Simulation summary

| Compound | Symmetry | System | Theory | Remark | Result | experiment |
|---|---|---|---|---|---|---|
| SrRhN | P42/mmc | - | PBEsol with the coupling to phonons | - | electronic specific heat coefficient γ 3.48 mJ/(mol K²) | - |
| BaSrS2 | R-3m | gap: HSE06, wavelength: 589, thickness: 500 | r2SCAN with independent particles and HSE06's gap, at long wavelengths | - | index of refraction n(λ → ∞) at the independent-particle level 2.08; long-wavelength birefringence in the independent-particle approximation 0.004 | - |
| LiFe2Al3 | Pmmm | - | r²SCAN | - | magnetization M 0.0 μB/atom | - |
| HTeO2F | P212121 | - | HSE06 with spin-orbit coupling | - | E_g^dir − E_g (HSE06+SOC) 0.21 eV; valley splitting at the valence band maximum (HSE06) 54 meV | - |
| BaNH | Pnma | - | r2SCAN+rVV10 | - | formation energy from the elements -0.8 eV per atom | BaNH (Fm-3m): formation enthalpy = -53.8 kcal/mol (298 K) |
| BaTl4As2 | Cmmm | - | r2SCAN+rVV10 | - | D_calc 8.88 g/cm³; formation energy with respect to competing phases 2 meV per atom; cohesive energy per atom 2.96 eV per atom; density of states at the Fermi level 0.33 per eV per atom | - |
| HgZn2F6 | P-31m | - | r²SCAN | - | D_calc 6.25 g/cm³; formation energy with respect to competing phases 22 meV per atom; cohesive energy per atom 3.21 eV per atom | - |
| AcNi | P63/mmc | - | GGA-PBEsol | - | logarithmically averaged phonon energy ħω_log 7.9 meV; London magnetic penetration depth of the defect-free crystal 69 nm; superconducting coherence length in the clean limit 634 nm; λ⟨ω²⟩ 65 meV² | - |
| CaPd5 | P6/mmm | - | r2SCAN+rVV10 | - | volume per atom 18 A^3/atom | volume = 16.15 Å³/atom (diffraction) |
| YSi2 | P6/mmm | no spin | r²SCAN | - | formation energy from the elements -0.5 eV per atom | - |
| MgIrCuBe | F-43m | - | r²SCAN | - | formation energy from the elements -0.2 eV per atom | - |
| In2S3 | P-3m1 | - | HSE06 | - | calculated minimum direct band gap 1.65 eV | In2S3 (β, I41/amd): smallest direct gap = 2.03 eV (300 K, optical) |
| MgMnB4 | Pbam | - | r²SCAN | - | magnetization M 0.0 μB/atom | - |
| NaTlO | R-3m | - | r2SCAN+rVV10 | without LO-TO splitting | ω_max(Γ) 390 cm⁻¹ | - |
| TiO(SeO4) | P21/c | - | r2SCAN+rVV10 | - | magnetization M 0.0 μB/atom | - |
| In3SiTe2 | P-3m1 | - | r²SCAN | - | D_calc 6.42 g/cm³; formation energy with respect to competing phases 187 meV per atom; cohesive energy per atom 2.87 eV per atom; density of states at the Fermi level 0.31 per eV per atom | - |